- Sn3Pb2Si3 in Amm2, #38, pressurized to 3 GPa: HSE06 (remark: without LO-TO splitting) highest zone-center phonon frequency 428 cm-1
- GdCuO2 in P6_3/mmc, #194, under biaxial strain of -3% in the (0001) plane: r²SCAN (remark: without LO-TO splitting) highest zone-center phonon frequency 730 cm-1
- MgB2GeN4 in I-42m, #121: PBEsol (remark: without LO-TO splitting) highest zone-center phonon frequency 922 cm-1
- alpha-CaF2, ε_[111] = -2.25%, uniaxial: r²SCAN (remark: without LO-TO splitting) highest zone-center phonon frequency 339 cm-1; vs measured: unstrained CaF2 (fluorite, Fm-3m): highest zone-centre phonon 323 cm⁻¹ (single crystal, 300 K, Raman spectroscopy)
- MgYIr2Ga2 in P-3m1, #164: r²SCAN (remark: without LO-TO splitting) highest zone-center phonon frequency 305 cm-1
- Sr2CuO3 in Immm, #71: PBEsol (remark: without LO-TO splitting) highest zone-center phonon frequency 525 cm-1
- Pt2PdZn4 in I4/mmm, #139: HSE06 (remark: without LO-TO splitting) highest zone-center phonon frequency 233 cm-1
- Sc3C2 in P-3m1, #164, pressurized to 15 GPa: r²SCAN (remark: without LO-TO splitting) highest zone-center phonon frequency 604 cm-1